Computed values

half-Heusler TiPtSn was studied in vdW-DF2, where its formation energy equals -0.70 eV/atom.
Within HISS, ilmenite FeTiO3 in #148 (structure optimized with r2SCAN+U) is found to have a theoretical bandgap of 3.63 eV.
Within BLYP, Ti3AlC2 in P63/mmc is found to have an effective isotropic shear modulus μ of 114 GPa, an effective isotropic Young modulus Y of 271 GPa, an orientation-averaged Poisson's ratio of 0.184, an elastic stiffness coefficient c11 of 324 GPa, an elastic stiffness coefficient c12 of 69.5 GPa and an elastic stiffness coefficient c13 of 60.0 GPa. In experiments on it, the shear modulus is 124 GPa, the Young's modulus is 300 GPa (312 MAX phase) and the Poisson's ratio is 0.2.
Within r2SCAN+D4, Tl2Hg3S4 in #15 is found to have a mean atomic volume of 26.0 Å³ per atom. When it is measured, the volume is 25.07 Å³/atom (293 K, diffraction).